Calculated properties

## D019 Fe3Ga (space group P63/mmc, #194)
r²SCAN results
near-Fermi-level density of states (DOS, window half-width ≈ 0.4 eV): 0.614 states/eV per atom
spin polarisation near the Fermi level: -43.93 %
max. atomic spin moment ms: 2.639 Bohr magnetons
expt.: Fe3Ga (Fm-3m): ordered moment = 1.7 μB (for Fe)

## trigonal scandium palladium aluminum silicide (Sc3Pd2Al3Si) (space group P31m, #157)
HSE results
near-Fermi-level density of states (DOS, window half-width ≈ 0.4 eV): 0.324 states/eV per atom

## rhombohedral Cu-Al compound Cu3Al4 (space group R-3m, #166), Sn atom occupying an Al lattice site (next to 6 Al and 6 Cu), 25% Sn doping
HSE results
near-Fermi-level density of states (DOS, window half-width ≈ 0.4 eV): 0.276 states/eV per atom

## monoclinic Ag-Zn-Bi compound AgZnBi (space group C2/m, #12)
MS-PBEl results
near-Fermi-level density of states (DOS, window half-width ≈ 0.4 eV): 0.247 states/eV per atom

## Zr4PtCu (space group P4/mmm), neutral Pt-on-Zr antisite (14-fold site), 24-atom cell
r2SCAN+SOC results
near-Fermi-level density of states (DOS, window half-width ≈ 0.4 eV): 0.762 states/eV per atom

## tetragonal ordered Hf0.5Ti0.5Al (space group P4/mmm, #123)
GGA-PBEsol results
near-Fermi-level density of states (DOS, window half-width ≈ 0.4 eV): 0.803 states/eV per atom

## monoclinic vanadium molybdenum niobium sulfide (VMo2NbS8) (space group Cm, #8), neutral Mo vacancy (site 2 of 2), 24-atom supercell
rVV10 results
remark: doubtful: the cell, or its vacuum, may be too small for this result
near-Fermi-level density of states (DOS, window half-width ≈ 0.4 eV): 0.431 states/eV per atom

## rhombohedral P1 Si3 Te4 Y8 (space group R-3m, #166), neutral Si interstitial, 32-atom supercell
GGA-PBEsol results
near-Fermi-level density of states (DOS, window half-width ≈ 0.4 eV): 0.305 states/eV per atom

## Ti3VWC5 (space group R3m), neutral C vacancy (site 1 of 5), 40-atom cell
HSE results
near-Fermi-level density of states (DOS, window half-width ≈ 0.4 eV): 0.261 states/eV per atom

## hexagonal N1 Si3 Ta5 (space group P63/mcm, #193)
SCAN+rVV10 results
near-Fermi-level density of states (DOS, window half-width ≈ 0.4 eV): 0.349 states/eV per atom

## monoclinic molybdenum rhenium sulfide (MoReS4) (space group Pc, #7)
r2SCAN+D3(BJ) results
near-Fermi-level density of states (DOS, window half-width ≈ 0.4 eV): 0.464 states/eV per atom

## orthorhombic titanium iridium silicide (TiIrSi) (space group Pnma, #62), Cr atom occupying a Ti lattice site, 1 out of 8
HSE results
remark: doubtful: the cell isn't fully relaxed
near-Fermi-level density of states (DOS, window half-width ≈ 0.4 eV): 0.292 states/eV per atom
spin polarisation near the Fermi level: -24.02 %
net magnetic moment of the simulation cell (spin only): 1.689 Bohr magnetons
max. atomic spin moment ms: 3.420 Bohr magnetons

## tetragonal Al2 Se1 Te1 Zr2 (space group P4mm, #99)
BLYP results
near-Fermi-level density of states (DOS, window half-width ≈ 0.4 eV): 0.734 states/eV per atom

## TaNb3W3Mo (space group R3m), V substituting for Ta, 1 in 4
HSE results
near-Fermi-level density of states (DOS, window half-width ≈ 0.4 eV): 0.637 states/eV per atom

## orthorhombic hafnium tantalum carbide (HfTa2C2) (space group Immm, #71), neutral C interstitial, 35-atom supercell
HSE03 results
near-Fermi-level density of states (DOS, window half-width ≈ 0.4 eV): 0.276 states/eV per atom

## triclinic C1 Ge4 Si5 (space group P1, #1), P atom occupying a Ge lattice site (site 4 of 4), 1 out of 12
HSE results
remark: doubtful: the cells may differ in a second way, such as a distortion that only some of them made, so their differences needn't come from the stated change
near-Fermi-level density of states (DOS, window half-width ≈ 0.4 eV): 0.090 states/eV per atom

## tetragonal Nb-Ru-Pt compound NbRuPt2 (space group P4/mmm, #123)
optB88-vdW results
near-Fermi-level density of states (DOS, window half-width ≈ 0.4 eV): 0.586 states/eV per atom

## D019 Ti3Sn (space group P63/mmc), Cd substituting for Sn, 1 in 6
rVV10 results
near-Fermi-level density of states (DOS, window half-width ≈ 0.4 eV): 1.238 states/eV per atom

## orthorhombic hafnium cobalt germanide (Hf3Co4Ge4) (space group Immm, #71), neutral Co-on-Hf antisite defect (12-fold site), 33-atom supercell
r²SCAN results
near-Fermi-level density of states (DOS, window half-width ≈ 0.4 eV): 0.579 states/eV per atom
spin polarisation near the Fermi level: -21.42 %
net magnetic moment of the simulation cell (spin only): 11.78 Bohr magnetons
max. atomic spin moment ms: 1.870 Bohr magnetons

## trigonal yttrium chromium oxide (YCr2O6) (space group P-31m, #162), Ti atom occupying a Cr lattice site, 1 out of 6
SCAN+rVV10 results
near-Fermi-level density of states (DOS, window half-width ≈ 0.4 eV): 0.325 states/eV per atom
spin polarisation near the Fermi level: 100 %
net magnetic moment of the simulation cell (spin only): 7 Bohr magnetons
max. atomic spin moment ms: 1.732 Bohr magnetons

## Zr (space group Fm-3m), W substituting for Zr, 1 in 27
r²SCAN results
near-Fermi-level density of states (DOS, window half-width ≈ 0.4 eV): 1.404 states/eV per atom

## tetragonal spinel NiCr2O4
BEEF-vdW results
near-Fermi-level density of states (DOS, window half-width ≈ 0.4 eV): 1.006 states/eV per atom
spin polarisation near the Fermi level: 2.51 %
max. atomic spin moment ms: 2.688 Bohr magnetons
expt.: NiCr2O4 (Fddd): ordered moment = 1.83 μB (for Ni, 2 K, neutron powder diffraction)

## trigonal Ti-Nb-Co compound TiNb3Co8 (space group P3m1, #156), Zr atom occupying a Nb lattice site (next to 12 Co and 4 Nb), 1 out of 9
GGA-PBEsol results
near-Fermi-level density of states (DOS, window half-width ≈ 0.4 eV): 1.428 states/eV per atom
spin polarisation near the Fermi level: -7.54 %
net magnetic moment of the simulation cell (spin only): 10.24 Bohr magnetons
max. atomic spin moment ms: 0.664 Bohr magnetons

## monoclinic As4 Ge1 Rh10 (space group C2/m, #12), Co atom occupying a Rh lattice site (site 4 of 5), 1 out of 30
HSE results
near-Fermi-level density of states (DOS, window half-width ≈ 0.4 eV): 0.312 states/eV per atom

## tetragonal Ni-Au-Cu compound NiAu4Cu2 (space group I4/mmm, #139), Cd atom occupying an Au lattice site, 25% Cd doping
r²SCAN results
near-Fermi-level density of states (DOS, window half-width ≈ 0.4 eV): 0.396 states/eV per atom

## cubic Zr-Mo-Cu compound Zr2MoCu (space group Fm-3m, #225)
vdW-DF3-opt2 results
near-Fermi-level density of states (DOS, window half-width ≈ 0.4 eV): 0.733 states/eV per atom

## monoclinic cobalt indium oxide (Co3In2O8) (space group C2/m, #12), neutral Co vacancy (site 2 of 2), 26-atom supercell
LDA results
near-Fermi-level density of states (DOS, window half-width ≈ 0.4 eV): 0.566 states/eV per atom
spin polarisation near the Fermi level: -43.98 %
net magnetic moment of the simulation cell (spin only): 4.952 Bohr magnetons
max. atomic spin moment ms: 0.952 Bohr magnetons

## tetragonal Mn-Fe-Pt-Ni compound MnFe6PtNi2 (space group P4mm, #99), Co atom occupying a Fe lattice site (next to 4 Fe and 8 Ni), 8.33% Co doping
r²SCAN results
near-Fermi-level density of states (DOS, window half-width ≈ 0.4 eV): 0.757 states/eV per atom
spin polarisation near the Fermi level: -61.01 %
net magnetic moment of the simulation cell (spin only): 44.97 Bohr magnetons
max. atomic spin moment ms: 3.563 Bohr magnetons

## monoclinic ordered Zr0.5Ti0.5Au3 (space group C2/m, #12)
HSE results
near-Fermi-level density of states (DOS, window half-width ≈ 0.4 eV): 0.495 states/eV per atom

## W4Mo3 (space group C2/m), neutral W vacancy (site 2 of 2), 28-atom cell
TM results
near-Fermi-level density of states (DOS, window half-width ≈ 0.4 eV): 0.561 states/eV per atom

## Ta7Nb (space group I4/mmm), Zr substituting for Ta (site 1 of 3), 3.57% Zr
TM results
near-Fermi-level density of states (DOS, window half-width ≈ 0.4 eV): 1.368 states/eV per atom

## monoclinic Sr-Ag-Ga compound Sr2AgGa (space group P21/m, #11), Na atom occupying a Sr lattice site (next to 4 Ag and 3 Ga), 1 out of 16
GGA-PBEsol results
near-Fermi-level density of states (DOS, window half-width ≈ 0.4 eV): 0.733 states/eV per atom